Simulation summary

At the rVV10 level, C17H15NO4 [P1] (+1% biaxial strain in the (001) plane) shows an energy relative to the unstrained structure of -0.001 meV per atom and an average in-plane normal stress (+ tensile, − compressive) of 0.133 GPa.
At the vdW-DF2 level, ZnScBi [P4/nmm] shows an E_form of -0.34 eV atom⁻¹.
At the HSE06 level, ZnPtAg3 [Cm] shows a calculated E_gap of 0.00 eV.
At the HSE06+D3 level, C3BrN [P21/m] (pressurized to 4 GPa) shows a unit cell dimension a of 4.818 Å, a length of lattice vector b of 5.648 Å, a lattice constant c of 5.827 Å, a ρ of 2.760 g/cc, an average nearest-neighbor distance ⟨d_NN⟩ of 1.297 Å and a min. C–1NN distance of 1.158 Å.
At the PET-MAD-S 1.6 (machine-learned potential) level, KInSe [Cmcm] (remark: without LO-TO splitting) shows a highest Γ-point phonon frequency of 190 1/cm.
According to HSE06, Mo4AlGeC2 [P-6m2] has a softest optical mode frequency at q = 0 (negative if unstable) of 76.69 1/cm.
At the PBEsol level, CsBaHgBi [F-43m] shows a softest optical mode frequency at q = 0 (negative if unstable) of 32.64 1/cm and an optical birefringence (extraordinary minus ordinary) of 0.000.
At the r2SCAN level, Cr3Si [Pm-3n] (+1% biaxial strain in the (001) plane) shows an electronic density of states near the Fermi level (within about 0.2 eV) of 0.662 states/eV per atom and an average in-plane normal stress (+ tensile, − compressive) of 5.555 GPa.
According to PBEsol, TiWS3Se [P3m1] has an electronic density of states near the Fermi level (within about 0.4 eV) of 0.283 states/eV per atom.
According to r²SCAN+rVV10, In2CaF4 [I4/mmm] has a hole effective mass (harmonic mean over directions) of 0.924 m₀ and a median optical excitation energy of 3.016 eV.
According to HSE06, ScNi3Ga2 [P63/mmc] (-2% uniaxial strain along [0001]) has an electronic density of states near the Fermi level (within about 0.4 eV) of 0.333 states/eV per atom, an energy relative to the unstrained structure of 2.615 meV per atom and a longitudinal stress in uniaxial tension (+) or compression (−) of -3.447 GPa.
According to r2SCAN, cubic double perovskite Sr2AlNbO6 ((111)-plane biaxial strain: +1.5%) (remark: doubtful: the result may have an error that comes from the set-up or the analysis) has an average electron effective mass of 0.98 m₀.
At the rev-vdW-DF2 level, CrFCl2 [Immm] shows a magnetic moment per atom of 0.75 Bohr magnetons per atom.
At the PBEsol+D3(BJ) level, SrCuTeO6 [P-31m] shows a magnetic moment per atom of 0.06 Bohr magnetons per atom.
At the MACE-MPA-0 (machine-learned potential) level, CdS [P63mc] shows a mean atomic volume of 26.3 Å³ per atom. In experiments on CdS (F-43m), the volume is 24.81 Å³/atom (diffraction).
According to PET-OMAD-S (machine-learned potential), Al5N4As [R-3m] has a mean atomic volume of 10.0 Å³ per atom.